When NiTi in P31m (-1% uniaxial strain along [0001]) is calculated with PET-OMat-S (machine-learned potential), the ΔE vs. the undeformed cell is 0.363 meV atom⁻¹ and the σ (uniaxial, tension positive) is -0.876 GPa.

We ran mBEEF on As4BGa2In in R3m (remark: doubtful: it includes the strain energy of another functional's geometry) and found that its ΔHf is -0.11 eV/atom.

When Al2NiPt in I-4m2 is calculated with HSE03, the theoretical band gap is 0.00 eV.

When HfPtS8Sn2 in P3m1 (+2.4% biaxial strain in the (0001) plane) is calculated with rev-vdW-DF2, the mean atomic volume is 22.5 Å³ per atom.

When N8Pb3Si3 in P-6 (-0.8% biaxial strain in the (0001) plane) is calculated with GW (G0W0@r2SCAN), the theoretical band gap is 1.21 eV.

When CuPbSr in P6_3/mmc is calculated with HSEsol (remark: doubtful: it relaxed to a cell whose proportions differ from the given one's by over 8%), the mean atomic volume is 27.3 Å³ per atom.

We ran TPSSh on Rb2KAu3Bi2 in R-3m (+1.5% shear strain between [0001] and [11-20]) and found that its theoretical band gap is 1.48 eV.

We ran HSE06 on InNbO4 (indium niobate) in P2/c and found that its mean atomic volume is 12.0 Å³ per atom. In the lab, InNbO4 (P2/c) shows a volume of 11.96 Å³/atom (diffraction).

When Ga2AlAs3 in F222 is calculated with PBEsol, the ΔHf is -0.06 eV/atom.

When Al5Co2Ta in I4/mmm (at 6 GPa) is calculated with r2SCAN, the a-axis lattice constant is 3.851 Å, the unit-cell parameter c is 14.05 Å, the density is 6.911 g cm⁻³ and the ⟨dNN⟩ is 2.451 Å.

When CdSiAs2 (cadmium silicon arsenide) in Ama2 is calculated with MACE-MPA-0 (machine-learned potential), the Hill shear modulus is 14.38 GPa, the polycrystalline Young's modulus (Hill) is 39.56 GPa, the Hill-averaged Poisson ratio is 0.376, the longitudinal sound speed in the polycrystalline material is 3.915 km/s, the transverse wave speed cT in a polycrystalline solid is 1.745 km/s and the θD^el is 199.1 K.

We ran LMBJ on TlI-type tin monosulfide (-1% biaxial strain in the (010) plane) and found that its hole conductivity effective mass (directional harmonic mean) is 0.157 m_0. When unstrained SnS (orthorhombic, Pnma) is measured, the hole mass is 0.95 m_e (density-of-states).

When CsFeO2 in Fd-3m is calculated with r2SCAN (remark: not the ground state), the ΔHf is -1.63 eV/atom.

When Ga5Al3Se7S in P3m1 (at 2 GPa) is calculated with HSE06+D3, the mean atomic volume is 23.1 Å³ per atom.

We ran HSEsol on Hf2Te in C2/m (+1% biaxial strain in the (001) plane) and found that its theoretical band gap is 0.00 eV.

We ran rMGGAC on Cu6Ta7 in R-3m and found that its theoretical band gap is 0.00 eV.

When CsAg2AuS2 in C2/c is calculated with PBEsol, the theoretical band gap is 1.73 eV.

When MgNb6Pd3 in Amm2 is calculated with r2SCAN+SOC, the ΔHf is -0.21 eV/atom.

When Ca6IrO in P-31m is calculated with SevenNet-l3i5 (machine-learned potential), the C44 is 10.64 GPa, the Hill-averaged Poisson ratio is 0.360, the longitudinal sound speed in the polycrystalline material is 3.983 km/s, the transverse wave speed cT in a polycrystalline solid is 1.863 km/s and the θD^el is 194.8 K.

We ran HSE06 on Ti2O (dititanium oxide) in P4_2/mnm and found that its theoretical band gap is 0.00 eV.

When Ta5Nb3N6 in C2/m is calculated with PBEsol, the mean atomic volume is 11.6 Å³ per atom.

We ran PET-OMat-S (machine-learned potential) on Nb3Ni5Ti2 in P4/mmm and found that its mean atomic volume is 14.1 Å³ per atom.

We ran HSEsol on Fe2MnNi2Pd in P4mm (remark: doubtful: it relaxed to a cell whose proportions differ from the given one's by over 8%) and found that its mean atomic volume is 12.7 Å³ per atom.

When GeNi7 in P-6m2 is calculated with LDA, the net spin moment is 0.25 μB/atom.

We ran optPBE-vdW on AgAu in P2_1/m and found that its theoretical band gap is 0.00 eV.

We ran PBEsol+DMFT on Mn3Fe4Co in P2/m (at 5 GPa) and found that its maximum long-time d-shell magnetic moment in the paramagnetic phase is 1.563 μB and its largest instantaneous d-shell moment m_inst is 2.463 μB.

When Al9Cu4Ni2 in P-3m1 (at 15 GPa) is calculated with r2SCAN, the a-axis lattice constant is 3.952 Å, the unit-cell parameter c is 14.25 Å, the density is 5.293 g cm⁻³, the ⟨dNN⟩ is 2.349 Å, the minimum first-shell distance around Ni is 2.333 Å and the distance from Ni to its farthest first-shell neighbor is 2.671 Å.

We ran PET-OMAD-S (machine-learned potential) on PdRu6 in R-3m and found that its mean atomic volume is 13.5 Å³ per atom.

When Mo4Nb3W2 in P-3m1 is calculated with PBEsol, the C44 is 132.3 GPa, the Hill-averaged Poisson ratio is 0.311, the longitudinal sound speed in the polycrystalline material is 5.864 km/s, the transverse wave speed cT in a polycrystalline solid is 3.070 km/s and the θD^el is 405.5 K.

When Co5Ni3 in Cmmm (+2.25% uniaxial strain along [100]) is calculated with PBEsol+DMFT, the theoretical band gap is 0.00 eV.

We ran MACE-MPA-0 (machine-learned potential) on Si2Ta2V in P4/mbm (remark: without LO-TO splitting) and found that its ω_max(Γ) is 472 1/cm.

When Mg7PbS6Se2 in P3m1 is calculated with PBEsol, the mean atomic volume is 24.7 Å³ per atom.